hexagonal ReB2 (P63/mmc), +1% axial strain along [0001] at fixed cross-section by PBE -> computed band gap 0.00 eV
SnPb3Se4 (Pm-3m) by PET-OMAD-S (machine-learned potential) (remark: doubtful: the cell and its end members may not have kept one structure) -> energy of mixing from PbSe and SnSe in the Fm-3m structure 2.930 meV/atom
zinc blende GaAs by PBE (remark: doubtful: the gap is so narrow that the bands may be crossed or inverted) -> computed band gap 0.14 eV; vs measured: band gap 1.42 eV (sphalerite, 298 K)
wurtzite AlN (P63mc), at 20 GPa by PBEsol (remark: without LO-TO splitting) -> highest zone-center phonon 787 cm⁻¹; vs measured: AlN (F-43m): highest zone-centre phonon 646 cm⁻¹ (film, infrared spectroscopic ellipsometry)
akimotoite (MgSiO3) (R-3), under 12 GPa pressure by PET-OMAD-S (machine-learned potential) -> shear modulus (Hill average) 142.4 GPa, Young's modulus (Hill average) 359.1 GPa, elastic constant C11 496.9 GPa, elastic constant C12 181.6 GPa, elastic constant C13 127.5 GPa, elastic constant C33 410.7 GPa; vs measured: MgSiO3 (R-3) at ambient pressure: C13 78 GPa (single crystal, Brillouin spectroscopy at room conditions); MgSiO3 (akimotoite, R-3) at ambient pressure: shear modulus 132 GPa; MgSiO3 (ilmenite structure, R-3) at ambient pressure: C33 382 GPa (298 K); MgSiO3 (ilmenite, R-3) at ambient pressure: C11 472 GPa (single crystal), C12 168 GPa (single crystal); MgSiO3 (phase not stated) at ambient pressure: Young's modulus 90 GPa (ceramic)
wurtzite GaN, (0001) plane strained biaxially by -1.5% by PBEsol (remark: doubtful) -> strain normal to the (0001) plane 0.767 %
B2 CoAl (Pm-3m) by RPBE -> density of states within about 0.2 eV of the Fermi level 0.446 states/eV per atom, mean Fermi velocity 2.762 10⁵ m/s, Drude plasma energy (mean over directions) 3.893 eV, resistivity times mean free path, ρλ (mean over directions) 17.47 10⁻¹⁶ Ω m²
Ga (Cmce), +0.5% uniaxial strain along [100] by PBEsol -> density 6.052 g/cm³, mean distance to the nearest neighbour 2.481 Å, shortest distance from Ga to its first shell of neighbours 2.481 Å, longest distance from Ga to its first shell of neighbours 2.787 Å, mean transverse strain -0.144 %; vs measured: unstrained Ga (face-centred orthorhombic, Cmce): density 5.91 g/cm³ (293 K)